compound, space group, theory, elastic shear modulus [GPa], Young's modulus [GPa], Poisson's ratio σ, calculated density [g/cc], bulk modulus (K) [GPa], universal anisotropy index (5G_V/G_R + K_V/K_R − 6), observed
ScRu2, P63/mmc, DFT (r2SCAN), 52.0, 144, 0.38, 8.48, 205, 0.04, -
tetragonal BaZnGe₃, No. 107, DFT (r2SCAN), 28.2, 72.7, 0.29, 6.19, 57.7, 1.3, -
cubic TbBe₁₃, No. 226, DFT (r2SCAN), 132, 287, 0.08, 3.46, 114, 0.02, density 3.404 g/cm³ (X-ray density)
rhombohedral Mg₂FeCo₃, No. 166, DFT (r2SCAN), 66.6, 169, 0.27, 5.74, 120, 0.17, -
tetragonal Sc₃Cu₂In, No. 123, DFT (r2SCAN), 41.7, 108, 0.29, 5.56, 87.2, 1.2, -
orthorhombic DySI, No. 59, r2SCAN+rVV10, 15.4, 37.5, 0.22, 5.26, 15.2, 3.1, DySI (hexagonal): density 5.23 g/cm³ (X-ray density)
trigonal Zr₃NbAl₂C₂, No. 156, DFT (r2SCAN), 102, 246, 0.21, 5.57, 142, 0.07, -
tetragonal NbZn₁₂, No. 139, DFT (r2SCAN), 64.1, 162, 0.26, 7.89, 113, 0.23, -
hexagonal NaBaPdH₃, No. 194, DFT (r2SCAN), 13.5, 36.3, 0.34, 4.64, 38.3, 5.9, -
weberite-type Ba₂U₂O₇, -, r2SCAN+U, 53.5, 138, 0.29, 7.50, 111, 0.24, -
trigonal BaCaCu₂Si₂, No. 164, DFT (r2SCAN), 29.6, 76.5, 0.29, 4.44, 60.2, 0.20, -
monoclinic Y₃Co₂Sn₄, No. 12, DFT (r2SCAN), 44.2, 111, 0.26, 6.95, 76.0, 0.78, -
rhombohedral SrCa₂PdPt₆B₂, No. 166, DFT (r2SCAN), 63.0, 165, 0.31, 12.1, 142, 0.56, -
orthorhombic Ti₈Rh₇Al₁₅, No. 44, DFT (r2SCAN), 94.0, 236, 0.25, 5.58, 159, 0.05, -
Sr4RhTaO8, Cmmm, DFT (r2SCAN), 76.5, 195, 0.27, 6.42, 142, 0.52, -
Ba2YCu3O7, Pmmm, DFT (r2SCAN), 65.3, 167, 0.28, 6.43, 121, 0.49, "shear modulus 38.5 GPa (291 K, bulk YBCO with microcracks), Young's modulus 189 GPa (orthorhombic, 300 K, TSMG-textured, AFM force spectroscopy), Poisson's ratio 0.163 (4.2% porosity), density 6.38 g/cm³ (X-ray density), bulk modulus 106 GPa (powder, 0 K, ultrasonic pulse-echo)"
cubic HfGe, No. 225, DFT (r2SCAN), 58.5, 151, 0.29, 10.5, 122, 2.0, -
tetragonal La₂Au₄InGe₃, No. 115, DFT (r2SCAN), 33.1, 89.1, 0.34, 10.7, 94.4, 0.45, -
tetragonal SrLaFeO₄, No. 107, r2SCAN+U, 77.0, 198, 0.28, 6.04, 150, 0.06, -
Ba4PtF, Cmcm, DFT (r2SCAN), 8.3, 21.5, 0.30, 4.68, 17.5, 0.94, -
orthorhombic ZnCrSnSe₄, No. 74, DFT (r2SCAN), 25.6, 67.9, 0.32, 5.61, 64.4, 0.72, -
tetragonal CaNi₄Ge₆, No. 121, DFT (r2SCAN), 45.2, 120, 0.32, 6.86, 113, 0.45, -
triclinic SrCu(CO₃)₂, No. 2, DFT (r2SCAN), 26.2, 68.8, 0.31, 3.80, 43.8, 4.4, -
hexagonal Ba₅Al₅Sb, No. 187, DFT (r2SCAN), 21.1, 51.9, 0.23, 4.40, 31.8, 0.13, -
rhombohedral Mn₃FeSi₄, No. 146, DFT (r2SCAN), 113, 282, 0.25, 5.96, 191, 0.10, -
tetragonal FePt₅P, No. 123, DFT (r2SCAN), 80.5, 217, 0.35, 16.9, 241, 0.54, -
trigonal PrAl₂Si₂, No. 164, DFT (r2SCAN), 44.4, 112, 0.27, 3.91, 79.6, 0.69, -
Mg2OSe, Pmmn, DFT (r2SCAN), 55.4, 138, 0.25, 3.95, 88.7, 0.65, -
monoclinic ScVTe₂O₈, No. 14, r2SCAN+rVV10, 34.7, 84.6, 0.22, 4.87, 46.8, 0.68, density 4.742 g/cm³ (calculated from unit cell)
orthorhombic BaMn₂N₃, No. 63, DFT (r2SCAN), 19.5, 52.4, 0.35, 5.15, 55.4, 6.6, -
BaCdBi2, I4/mmm, r2SCAN+rVV10, 23.7, 58.4, 0.23, 8.29, 34.8, 0.49, "density 8.27 g/cm³ (SrZnBi2 type, single crystal, X-ray density, X-ray diffraction)"
monoclinic PdC₄N₂H₆Br₂, No. 14, r2SCAN+rVV10, 3.8, 10.3, 0.35, 2.70, 11.3, 4.5, -